crystal; symmetry; system; method; remark; result; experiment
chromium phosphorus tetrasulfide; No. 12; -; rev-vdW-DF2; -; "cell parameter a 10.89 Å; b-axis lattice constant 7.221 Å; cell parameter along the c axis 6.071 Å; mass per unit volume 2.941 g cm⁻³; avg. NN distance r_NN 2.116 Å; conventional unit cell angle β 92.17 °"; "a = 10.857, b = 7.248, c = 6.142 Å (powder X-ray diffraction, on the paper's own axes); CrPS4 (C2): density 2.88 g/cm³ (directly measured density)"
chalcopyrite CGSe; -; -; PBE; -; "cell parameter a 5.687 Å; cell parameter along the c axis 11.29 Å; mass per unit volume 5.297 g cm⁻³; avg. NN distance r_NN 2.446 Å; shortest interatomic distance 2.436 Å"; a = 5.618 Å, density 5.56 g/cm³ (chalcopyrite)
ZrCs2PAs; No. 71; -; PBE; -; average DOS within approximately ±0.2 eV of the Fermi level 1.144 states/eV per atom; -
Al2Cd; No. 71; -; RPBE; doubtful: it relaxed to a cell whose proportions differ from the given one's by over 8%; "speed of sound (shear waves, polycrystal) 1.808 km/s; Debye temperature from elastic wave velocities 224.8 K"; -
CuNiCo; No. 107; (110)-oriented surface, slab thickness = 7.1 Å; PBE; -; "average DOS within approximately ±0.2 eV of the Fermi level 1.138 states/eV per atom; spin polarisation near the Fermi level -69.62 %; maximum site-projected spin moment 1.868 μB"; -
LiCdPtSn; F-43m; (110) surface, 9.2 Å film; r2SCAN; -; surface energy γ 0.72 J m⁻²; -
Al5GaP6; No. 8; V_Al× (site 1 of 5), 36-atom supercell; PBE; doubtful: the moment doesn't fit the electron count, so bands are partly filled on this k-mesh; "calculated maximum bandgap in the neighbourhood of the Fermi energy 1.552 eV; calculated E_gap (HOMO-LUMO) 0.000 eV"; -
delafossite copper indium oxide; -; (11-20)-oriented surface, slab thickness = 10.1 Å; vdW-DF-cx; -; calculated lowest direct bandgap 0.213 eV; -
ordered Mg0.2Zn0.8S; No. 160; (11-20)-oriented surface, slab thickness = 3.9 Å; r2SCAN; -; electron affinity (EA) 2.92 eV; -
BiSbSeS2; -; 2D slab; PBE+D3(BJ); -; hole effective mass (harmonic mean over directions) 1.685 m_0; -
TaNb2VP4; Cm; -; SevenNet-l3i5 (machine-learned potential); -; compression modulus 195 GPa; -
cadmium diarsenide; No. 98; In_Cd, 1-in-8 replacement; PBE+D3(BJ); doubtful: it includes the strain energy of another functional's geometry; ΔE_sub 0.22 eV; -
scheelite-type yttrium orthoarsenate; No. 88; (001)-oriented surface, slab thickness = 5.6 Å; PET-MAD-S 1.6 (machine-learned potential); -; surface energy γ 0.89 J m⁻²; -
Cu3Au-type ZnPt3; -; Zn_Pt×, 32-atom cell, Pt-rich growth conditions; PBE; doubtful: it includes the strain energy of another functional's geometry; E_f 0.63 eV; -
GaAl3O6; R3; neutral O vacancy (site 1 of 2), 40-atom cell; PBEsol; -; "mean outward relaxation of the nearest neighbours around the defect -0.070 Å; maximum host-atom displacement 0.517 Å"; -
ordered Bi2S1.5Se1.5; No. 12; -; PBE+D3(BJ); doubtful: the gap is so narrow that the bands may be inverted; effective mass of electrons 0.14 m_0; -